{"formula": "wolframite-type NiMoO4", "sg": "P2/c", "case": "Bi substituting for Ni, 1 in 4", "xc": "PBEsol+DMFT", "remark": "not the ground state", "largest paramagnetic-state d-shell local moment at long times [μ_B]": 1.854, "largest instantaneous d-shell moment m_inst [μ_B]": 1.901}
{"formula": "Mg4Zn3", "sg": "R-3, #148", "case": "Ag incorporated on the Mg sublattice (next to 8 Mg and 6 Zn), substitution level 1/16", "xc": "r²SCAN", "density of states N(E) averaged over approximately E_F ± 0.4 eV [states/eV per atom]": 0.277}
{"formula": "(100)-oriented AuInLaZn2 surface", "sg": "I-4m2, #119", "case": "t_film = 8.7 Å", "xc": "AM05", "remark": "doubtful", "density of states N(E) averaged over approximately E_F ± 0.2 eV [states/eV per atom]": 0.515}
{"formula": "beta-MoB2", "sg": "R-3m", "case": "Pd substituting for Mo, 12.5% Pd", "xc": "r²SCAN", "density of states N(E) averaged over approximately E_F ± 0.4 eV [states/eV per atom]": 0.351}
{"formula": "Pb4GeTe5", "sg": "I4", "xc": "r2SCAN+rVV10", "electron effective mass [m_0]": 0.25}
{"formula": "NaHgF3", "sg": "R3c", "xc": "PBEsol", "remark": "doubtful: two programs disagree under PBEsol", "theoretical electronic band gap [eV]": 1.47}
{"formula": "TiNi4Au", "sg": "F-43m", "case": "neutral Au vacancy, 24-atom cell", "xc": "PBEsol", "density of states N(E) averaged over approximately E_F ± 0.4 eV [states/eV per atom]": 0.869}
{"formula": "Cu4NbRh", "sg": "F-43m, #216", "case": "neutral Cu vacancy, 24-site supercell", "xc": "SG4", "density of states N(E) averaged over approximately E_F ± 0.4 eV [states/eV per atom]": 0.448}
{"formula": "(010)-oriented AsCsPb surface", "sg": "R3m, #160", "case": "t_film = 6.5 Å", "xc": "PBEsol", "surface energy γ [J/m²]": 0.31}
{"formula": "Be3Cd2Se3Te3Zn", "sg": "P31m, #157", "xc": "LDA", "electron effective mass [m_0]": 0.14}
{"formula": "CuNb3", "sg": "P4/nmm, #129", "case": "neutral Cu antisite on the Nb site (next to 1 Cu and 13 Nb), Cu-rich environment, 32 atoms per supercell", "xc": "PBEsol", "ΔE_f [eV]": 0.69}
{"formula": "GaNi4Ta", "sg": "C2/m, #12", "xc": "optB88-vdW", "density of states N(E) averaged over approximately E_F ± 0.2 eV [states/eV per atom]": 0.555}
{"formula": "C3Cr2La2", "sg": "C2/m, #12", "case": "neutral La vacancy, 28-atom supercell, referenced to the pure elements", "xc": "PET-MAD-S 1.6 (machine-learned potential)", "ΔE_f [eV]": 2.58}
{"formula": "AgAsO3", "sg": "R-3", "case": "(10-11) surface, 12.4 Å film", "xc": "LDA", "remark": "doubtful: it includes the strain energy of another functional's geometry", "surface energy γ [J/m²]": 0.72}
{"formula": "AsIn2P", "sg": "R3m, #160", "case": "C incorporated on the P sublattice (site 1 of 4), substitution level 1/12", "xc": "HSE06", "theoretical largest E_g near the Fermi energy [eV]": 0.656, "theoretical HOMO-LUMO gap [eV]": 0.000}
{"formula": "GeS5Se5Sn4", "sg": "Cm, #8", "case": "two-dimensional (2D) nanosheet, 1 monolayer", "xc": "r2SCAN+D3(BJ)", "ΔE_f [eV atom⁻¹]": -0.37}
{"formula": "Ba4Br6O", "sg": "P63mc, #186", "case": "Cs incorporated on the Ba sublattice (10-fold site), substitution level 1/16", "xc": "r²SCAN", "substitution energy E_sub [eV]": 4.09}
{"formula": "HfZr2S2Te4", "sg": "Cm", "xc": "optPBE-vdW", "atomic volume [Å³ per atom]": 29.6}
{"formula": "Pt5SSe9", "sg": "P3m1, #156", "case": "neutral Se vacancy (site 9 of 9), 60-atom supercell, referenced to the pure elements", "xc": "MACE-MPA-0 (machine-learned potential)", "remark": "doubtful: it includes the strain energy of another functional's geometry", "ΔE_f [eV]": 1.47}
{"formula": "(110)-oriented O3TiZn surface", "sg": "Cmc21, #36", "case": "t_film = 11.8 Å", "xc": "HISS", "theoretical E_g^dir [eV]": 5.321, "experiment": "bulk O3TiZn (R-3): band gap 3.1 eV"}
{"formula": "OSSb2Se", "sg": "C2/m, #12", "xc": "LDA", "remark": "doubtful: it includes the strain energy of another functional's geometry", "ΔE_f [eV atom⁻¹]": -0.61}
{"formula": "C2CuN3", "sg": "Cmcm, #63", "xc": "r2SCAN+D3(BJ)", "unit-cell edge length a [Å]": 3.371, "length of lattice vector b [Å]": 5.788, "c-axis lattice parameter [Å]": 15.59, "experiment": "a = 3.563, b = 6.111, c = 15.259 Å (293 K, powder X-ray diffraction, on the paper's own axes)"}
{"formula": "CsGdS2", "sg": "P63/mmc", "case": "neutral Cs vacancy, 32-atom cell", "xc": "PBEsol", "total spin moment per cell [μ_B]": 55, "highest spin moment of any atom [μ_B]": 6.918}
{"formula": "BaO6Ru2Sr", "sg": "I-42m, #121", "xc": "MACE-MPA-0 (machine-learned potential)", "remark": "without LO-TO splitting", "highest Γ-point phonon frequency [cm⁻¹]": 567}
{"formula": "AuMn2N", "sg": "R-3m, #166", "xc": "r²SCAN", "density of states N(E) averaged over approximately E_F ± 0.4 eV [states/eV per atom]": 0.523, "spin polarization around the Fermi energy [%]": 15.65, "highest spin moment of any atom [μ_B]": 3.591}
{"formula": "tetragonal O3SrTi", "sg": "I4/mcm, #140", "case": "Pb incorporated on the Sr sublattice, substitution level 1/8", "xc": "r²SCAN", "substitution energy E_sub [eV]": 4.69}
{"formula": "AlGa3InSb5", "sg": "Cm, #8", "case": "neutral Ga vacancy (site 2 of 3), 30-site supercell", "xc": "optB88-vdW", "remark": "doubtful: the moment doesn't fit the electron count, so bands are partly filled on this k-mesh", "total spin moment per cell [μ_B]": 0.559, "highest spin moment of any atom [μ_B]": 0.110}
{"formula": "(010)-oriented Pd2Si2Zr surface", "sg": "Cmc21, #36", "case": "t_film = 11.2 Å", "xc": "r²SCAN", "average nearest-neighbor distance [Å]": 2.450, "extent of the slab's atomic coordinates along the surface normal [Å]": 10.08, "shortest interatomic distance [Å]": 2.320}
{"formula": "Ca3Ni8In", "sg": "R3m", "case": "Mn substituting for Ni (site 3 of 4), 12.5% Mn", "xc": "optB88-vdW", "density of states N(E) averaged over approximately E_F ± 0.4 eV [states/eV per atom]": 0.742, "spin polarization around the Fermi energy [%]": -9.12, "total spin moment per cell [μ_B]": 3.93, "highest spin moment of any atom [μ_B]": 3.129}
{"formula": "K3NbO2S2", "sg": "Fmm2", "case": "(110) surface, 13.7 Å film", "xc": "HISS", "ionization potential (IP) [eV]": 6.27}
{"formula": "Bi2U", "sg": "P4/nmm, #129", "xc": "PBEsol", "remark": "not the ground state", "atomic volume [Å³ per atom]": 28.5, "experiment": "volume 29.33 Å³/atom (diffraction)"}
{"formula": "(100)-oriented Al2Au2Sr surface", "sg": "I4/mmm, #139", "case": "t_film = 8.6 Å", "xc": "rev-vdW-DF2", "remark": "doubtful: it includes the strain energy of another functional's geometry", "surface energy γ [J/m²]": 1.16}